First-principles data

## CrRhAs (10-10) (P-62m), 11.1 Å slab
PBEsol+DMFT results
remark: not the ground state
long-time d-shell moment in the paramagnet (maximum over sites): 4.246 μB
largest equal-time local magnetic moment of any d shell: 4.346 μB

## Fe5Ga (Cmmm), (100) surface, 7.8 Å film
hybrid DFT (HSE06) results
density of electronic states g(E) within roughly 0.2 eV on either side of the Fermi level: 0.284 states/eV per atom
spin polarization P close to the Fermi level: -7.85 %
max. atomic spin moment m_s: 3.281 μB

## Fe10CoNi (P-1)
DFT-PBEsol results
remark: doubtful: it relaxed to a cell whose proportions differ from the given one's by over 8%
ΔH_f: 0.02 eV per atom

## FePtNi2 (P4/mmm), Mn substituting for Fe, 1 in 8
DFT-PBEsol results
density of electronic states g(E) within roughly 0.4 eV on either side of the Fermi level: 0.887 states/eV per atom
spin polarization P close to the Fermi level: -45.02 %
net spin magnetisation per cell: 38.59 μB
max. atomic spin moment m_s: 3.452 μB

## Pb2HgS2I2 (010) (C2/m), 4.4 Å slab
r²SCAN+SOC results
remark: doubtful: it includes the strain energy of another functional's geometry
surface energy per unit area: 0.15 J/m^2

## Ta2Al3 (100) (Fdd2), 4.6 Å slab
DFT-PBEsol results
density of electronic states g(E) within roughly 0.2 eV on either side of the Fermi level: 0.681 states/eV per atom

## In2Al3PAs4 (I-4m2), Sb replacing As (site 1 of 2), on 1 of 12 sublattice sites
GW (G0W0 from r²SCAN) results
calculated largest gap near E_F: 1.674 eV
calculated energy gap between occupied and unoccupied states: 1.674 eV

## Ti4CoBi2 (C2/c), neutral Bi vacancy, 28 atoms per supercell
HISS results
density of electronic states g(E) within roughly 0.4 eV on either side of the Fermi level: 0.635 states/eV per atom

## La4GeP2 (110) (Cmcm), 8.1 Å slab
vdW-DF3-opt2 results
workfunction: 2.72 eV

## beta-InSe, Cd replacing Se, on 1 of 16 sublattice sites
r²SCANh results
remark: doubtful
calculated largest gap near E_F: 0.545 eV
measured: InSe (P63/mmc): band gap 1.34 eV (as the energy of the lowest free exciton, at 17 K, by optical absorption, on a single crystal)

## SrGeF, film, in (11-20) orientation,, thickness t ≈ 8 Å (ordered-cell indices)
DFT-PBEsol results
ionisation energy: 3.30 eV

## Pb8S2TeSe5 (I4/mmm)
hybrid DFT (HSE06) results
volume per atom: 29.4 Å³/atom

## Ba2HfOS3 (010) (Immm), 12.4 Å slab
DFT (LDA) results
CBM depth below vacuum: 3.19 eV

## MgPtGa3 (I4mm), Li replacing Mg, doped with 11.1% lithium
hybrid DFT (HSE06) results
density of electronic states g(E) within roughly 0.4 eV on either side of the Fermi level: 0.288 states/eV per atom

## Ta2W2S7Se (Cm), two-dimensional crystal, 2-layer slab
DFT (LDA) results
remark: doubtful
ionisation energy: 5.97 eV

## InGa6P7 (P1), Ge substituting for Ga (site 2 of 3), 1 in 12
WC results
remark: doubtful: it includes the strain energy of another functional's geometry
substitution energy: 1.48 eV

## Rb2LiAlH6 (P-3m1), neutral Li vacancy, 60 atoms per supercell
DFT (r2SCAN) results
net spin magnetisation per cell: 1 μB
max. atomic spin moment m_s: 0.061 μB

## HfZrCo2Zn (Imm2)
PET-OMat-S (machine-learned potential) results
enthalpy of mixing ΔH_mix from the Immm end members Hf2Co2Zn and Zr2Co2Zn: 1.272 meV atom⁻¹

## Cs3RbAu4O4 (Imm2)
DFT-PBEsol results
remark: doubtful
static ε_r: 7.9

## Sc5Co2Te (Fmmm), Bi replacing Sc (4-fold site), on 1 of 20 sublattice sites
DFT-PBEsol results
density of electronic states g(E) within roughly 0.4 eV on either side of the Fermi level: 0.995 states/eV per atom

## Pd3CuIn2 (P4/mmm)
DFT-PBEsol results
density of electronic states g(E) within roughly 0.2 eV on either side of the Fermi level: 0.387 states/eV per atom

## Pb2SnSe3 (P2/m)
DFT (LDA) results
calculated energy gap between occupied and unoccupied states: 0.000 eV

## Nb4B2SnS (Amm2)
DFT (r2SCAN) results
cell parameter a: 12.72 Å
cell length b: 3.333 Å
c-axis lattice parameter: 5.785 Å
crystal density: 7.369 g cm⁻³
average nearest-neighbor distance: 2.386 Å
mean interatomic distance between sulfur and its 6 nearest neighbouring atoms: 2.579 Å

## VPd (110) (Pnma), 9.8 Å slab
DFT (r2SCAN) results
remark: doubtful
spin polarization P close to the Fermi level: 23.08 %
max. atomic spin moment m_s: 2.369 μB